compound, space group, system, theory, remark, result, expt.
SiC2N4, Pn-3m, "Ge substituting for C, 1 in 16", GW (G0W0@r2SCAN), -, calculated largest spacing between adjacent energy levels near the Fermi level 5.465 eV; calculated energy gap between occupied and unoccupied states 5.465 eV, -
H4MnPO5F, P-1, "point defect Fe_Mn, 1/4 substitution", r2SCANh, -, calculated largest spacing between adjacent energy levels near the Fermi level 2.981 eV; calculated energy gap between occupied and unoccupied states 2.981 eV; net magnetic moment of the simulation cell (spin only) 19 Bohr magnetons; maximum atom-resolved spin moment 4.619 Bohr magnetons, -
ferroelectric lithium tantalate, -, "point defect Ga_Ta, 12.5% Ga doping", HSE06, -, calculated largest spacing between adjacent energy levels near the Fermi level 2.949 eV; calculated energy gap between occupied and unoccupied states 1.540 eV; net magnetic moment of the simulation cell (spin only) 2 Bohr magnetons; maximum atom-resolved spin moment 0.592 Bohr magnetons, undoped LiTaO3 (R3c): band gap 4.5 eV (UV absorption edge)
Ra2LuSbO6, Fm-3m, "point defect K_Ra, 1/8 substitution", r2SCAN, -, calculated largest spacing between adjacent energy levels near the Fermi level 4.089 eV; calculated energy gap between occupied and unoccupied states 0.000 eV, -
Cu2InAlO4, Pmma, "neutral Cu-on-In antisite, 32-atom cell", HSE06, doubtful, calculated largest spacing between adjacent energy levels near the Fermi level 1.558 eV, -
Ga3BP4, P-4m2, -, PBEsol+U, -, calculated largest spacing between adjacent energy levels near the Fermi level 0.580 eV; calculated energy gap between occupied and unoccupied states 0.580 eV, -
ZnO (zinc oxide), P3m1, "point defect Ga_Zn (site 6 of 6), 1/18 substitution", HSE06, -, calculated largest spacing between adjacent energy levels near the Fermi level 1.713 eV; calculated energy gap between occupied and unoccupied states 0.000 eV, "undoped ZnO (hexagonal): band gap 3.2 eV (300 K, direct)"
Ge2ZrTiO6, R3m, "point defect Ga_Ge (site 2 of 2), 1/6 substitution", r2SCAN, doubtful: two programs disagree under PBEsol, calculated largest spacing between adjacent energy levels near the Fermi level 0.921 eV; calculated energy gap between occupied and unoccupied states 0.921 eV, -